First-principles data

Compound & Symmetry & Case & Functional & Remark & Result & experimental value \\
\hline
orthorhombic PtNiSi$_{2}$ & Pmn2$_{1}$ & at p = 3 GPa & PBEsol & - & lattice parameter a 3.478 Å; unit-cell edge length b 5.313 Å; c 5.722 Å; theoretical density 9.735 g/cm³; mean nearest-neighbor separation 2.333 Å; smallest first-neighbour distance of silicon 2.332 Å & - \\
CaVAsO6 & Cm & -0.5% biaxial strain in the (001) plane & r²SCAN & - & lattice parameter a 10.30 Å; unit-cell edge length b 3.691 Å; c 6.919 Å; theoretical density 3.404 g/cm³; mean nearest-neighbor separation 1.765 Å; smallest first-neighbour distance of oxygen 1.624 Å & - \\
δ-GaSe & P63mc & - & PBE+D3(BJ) & - & lattice parameter a 3.772 Å; c 31.82 Å; theoretical density 5.038 g/cm³; mean nearest-neighbor separation 2.459 Å & a = 3.755, c = 31.99 Å (δ, single crystal, X-ray diffraction); GaSe (hexagonal (lamellar)): density 5.01 g/cm³ \\
cubic V$_{2}$AlO$_{4}$ & Fd$\bar{3}$m & - & LDA & - & lattice parameter a 8.040 Å; theoretical density 4.929 g/cm³; mean nearest-neighbor separation 1.815 Å & a = 8.192 Å (diffraction) \\
KScO2 & R-3m & +0.8% biaxial strain in the (0001) plane & PBE & - & lattice parameter a 3.274 Å; c 18.42 Å; theoretical density 3.380 g/cm³; mean nearest-neighbor separation 2.320 Å; smallest first-neighbour distance of potassium 2.740 Å; longest K–neighbour distance in the first coordination sphere 2.740 Å & unstrained KScO2 (α-NaFeO2 type, R-3m): a = 3.22, c = 18.3 Å (powder), density 3.46 g/cm³ (powder) \\
ZrTiN2 & C2/m & R-3m order & r²SCAN & - & lattice parameter a 13.61 Å; unit-cell edge length b 3.132 Å; c 6.248 Å; theoretical density 6.413 g/cm³; mean nearest-neighbor separation 2.188 Å & - \\
Sn3PbTe4 & Pm-3m & - & PBE & - & lattice parameter a 6.453 Å; theoretical density 6.635 g/cm³; mean nearest-neighbor separation 3.227 Å & - \\
trigonal HfTi$_{2}$W$_{3}$N$_{6}$ & P3m1 & +2% equibiaxial strain in (0001) & r²SCAN & - & lattice parameter a 2.948 Å; c 16.77 Å; theoretical density 11.97 g/cm³; mean nearest-neighbor separation 2.191 Å; smallest first-neighbour distance of tungsten 2.213 Å; longest W–neighbour distance in the first coordination sphere 2.223 Å & - \\
tetragonal W$_{2}$TeO$_{9}$ & P4/mmm & +2% equibiaxial strain in (001) & r²SCAN & - & lattice parameter a 3.867 Å; c 11.33 Å; theoretical density 6.265 g/cm³; mean nearest-neighbor separation 1.909 Å; smallest first-neighbour distance of tellurium 1.878 Å; longest Te–neighbour distance in the first coordination sphere 1.934 Å & - \\
tetragonal Sr$_{2}$PVO$_{6}$ & I4/mmm & - & PBE+U & - & lattice parameter a 5.345 Å; c 7.725 Å & - \\
Sc5In2N7 & I4/mmm & - & PBEsol & - & lattice parameter a 3.195 Å; c 31.89 Å; theoretical density 5.638 g/cm³; mean nearest-neighbor separation 2.232 Å; smallest first-neighbour distance of indium 2.259 Å; longest In–neighbour distance in the first coordination sphere 2.345 Å & - \\
cubic Eu$_{3}$Ni$_{4}$Al$_{4}$ & I$\bar{4}$3m & - & PBE+U & - & lattice parameter a 7.535 Å & - \\
tetragonal Hf$_{5}$SiN$_{8}$ & I$\bar{4}$ & at p = 2 GPa & PBE & - & lattice parameter a 7.397 Å; c 6.612 Å; theoretical density 9.480 g/cm³; mean nearest-neighbor separation 1.930 Å; smallest first-neighbour distance of nitrogen 1.790 Å; longest N–neighbour distance in the first coordination sphere 2.147 Å & - \\
CoNiSb6 & C2/m & - & PBE & - & lattice parameter a 12.95 Å; unit-cell edge length b 9.172 Å; c 9.173 Å; cell angle beta (conventional cell) 134.8 degrees & - \\
rhombohedral Sn$_{4}$C$_{3}$Ge & R3m & +2.4% equibiaxial strain in (0001) & rev-vdW-DF2 & - & lattice parameter a 3.811 Å; c 37.49 Å; theoretical density 6.166 g/cm³; mean nearest-neighbor separation 2.260 Å; smallest first-neighbour distance of tin 2.205 Å; longest Sn–neighbour distance in the first coordination sphere 2.296 Å & - \\
tetragonal La$_{2}$FeAlO$_{6}$ & P4/mmm & at p = 10 GPa & PBE & - & lattice parameter a 3.760 Å; c 7.582 Å; theoretical density 7.074 g/cm³; mean nearest-neighbor separation 2.031 Å; smallest first-neighbour distance of aluminum 1.864 Å; longest Al–neighbour distance in the first coordination sphere 1.880 Å & - \\
monoclinic LiGdGe₂O₆ & #15 & - & PBE+U & - & lattice parameter a 10.39 Å; unit-cell edge length b 9.807 Å; c 5.761 Å; cell angle beta (conventional cell) 110.7 degrees & - \\
trigonal ordered WS$_{1.75}$Se$_{0.25}$ & P3m1 & at p = 1 GPa & PBE+D3(BJ) & - & lattice parameter a 3.160 Å; c 24.13 Å; theoretical density 8.266 g/cm³; mean nearest-neighbor separation 2.415 Å; smallest first-neighbour distance of sulfur 2.400 Å; longest S–neighbour distance in the first coordination sphere 2.407 Å & - \\
gamma-Zn$_{3}$P$_{2}$O$_{8}$ & - & +2% strain applied along the [010] axis & PBEsol & - & lattice parameter a 5.008 Å; unit-cell edge length b 8.615 Å; c 8.605 Å; theoretical density 3.974 g/cm³; mean nearest-neighbor separation 1.637 Å; smallest first-neighbour distance of zinc 1.928 Å & unstrained Zn3P2O8 (monoclinic): density 4 g/cm³ (288 K) \\
orthorhombic NbMo$_{2}$WSe$_{8}$ & Pmm2 & +0.75% equibiaxial strain in (010) & r2SCAN+D3(BJ) & - & lattice parameter a 3.367 Å; unit-cell edge length b 12.85 Å; c 5.835 Å; theoretical density 7.240 g/cm³; mean nearest-neighbor separation 2.540 Å; smallest first-neighbour distance of molybdenum 2.535 Å & - \\
monoclinic Ga$_{2}$AlN$_{3}$ & Cm & -1.5% equibiaxial strain in (100) & PBE & - & lattice parameter a 11.84 Å; unit-cell edge length b 3.140 Å; c 7.455 Å; theoretical density 5.166 g/cm³; mean nearest-neighbor separation 1.918 Å; smallest first-neighbour distance of nitrogen 1.895 Å & - \\
orthorhombic LiCuZrS$_{3}$ & Cmcm & - & PBE & - & lattice parameter a 3.654 Å; unit-cell edge length b 12.35 Å; c 9.775 Å; theoretical density 3.883 g/cm³; mean nearest-neighbor separation 2.411 Å; smallest first-neighbour distance of sulfur 2.273 Å & - \\
monoclinic ReMoN$_{2}$O$_{2}$ & Pc & at p = 4 GPa & PBE & - & lattice parameter a 4.984 Å; unit-cell edge length b 4.765 Å; c 5.216 Å; theoretical density 9.462 g/cm³; mean nearest-neighbor separation 2.011 Å; smallest first-neighbour distance of molybdenum 2.016 Å & - \\
orthorhombic ordered InTe$_{0.5}$S$_{0.5}$ & Ima2 & +2.4% equibiaxial strain in (001) & PBEsol & - & lattice parameter a 6.903 Å; unit-cell edge length b 8.323 Å; c 7.966 Å; theoretical density 5.650 g/cm³; mean nearest-neighbor separation 2.798 Å; smallest first-neighbour distance of tellurium 2.827 Å & - \\
rhombohedral Zr$_{5}$Al$_{2}$C$_{3}$ & R$\bar{3}$m & +0.5% equibiaxial strain in (0001) & PBEsol & - & lattice parameter a 3.318 Å; c 51.27 Å; theoretical density 5.566 g/cm³; mean nearest-neighbor separation 2.428 Å; smallest first-neighbour distance of carbon 2.244 Å; longest C–neighbour distance in the first coordination sphere 2.372 Å & - \\
monoclinic RbSbV$_{2}$O$_{7}$ & P2/c & - & PBE+U & - & lattice parameter a 8.611 Å; unit-cell edge length b 5.147 Å; c 7.251 Å; cell angle beta (conventional cell) 101.1 degrees & - \\
V2SnO6 & R3m & - & PBE+U & - & lattice parameter a 9.966 Å; c 14.12 Å & - \\
Mn3NiCu2Al6 & P2/m & at 4.5 GPa & PBE & - & lattice parameter a 7.076 Å; unit-cell edge length b 2.777 Å; c 8.346 Å; theoretical density 5.644 g/cm³; mean nearest-neighbor separation 2.529 Å; smallest first-neighbour distance of copper 2.553 Å & - \\
tetragonal SrHfO$_{3}$ (strontium hafnate) & P4/mbm & -4.5% equibiaxial strain in (110) & PBEsol & - & lattice parameter a 5.671 Å; c 3.955 Å; theoretical density 8.223 g/cm³; mean nearest-neighbor separation 2.115 Å; smallest first-neighbour distance of oxygen 1.977 Å; longest O–neighbour distance in the first coordination sphere 2.116 Å & unstrained SrHfO3 (perovskite): density 7.74 g/cm³ (from unit-cell volume) \\
triclinic V$_{2}$Pb$_{2}$O$_{6}$F & P1 & - & PBE+U & - & lattice parameter a 7.294 Å; unit-cell edge length b 7.427 Å; c 7.429 Å & - \\
rhombohedral CdGeN$_{2}$ (cadmium germanium nitride) & R3m & at p = 12 GPa & PBEsol & - & lattice parameter a 3.185 Å; c 17.02 Å; theoretical density 7.096 g/cm³; mean nearest-neighbor separation 1.886 Å; ⟨d⟩ from the Cd site to its 4 NNs 2.140 Å & - \\
tetragonal BaMnSb$_{2}$ & I4/mmm & - & PBE & not the ground state & lattice parameter a 4.479 Å; c 24.59 Å; theoretical density 5.868 g/cm³; mean nearest-neighbor separation 3.065 Å & a = 4.53, c = 24.34 Å (diffraction) \\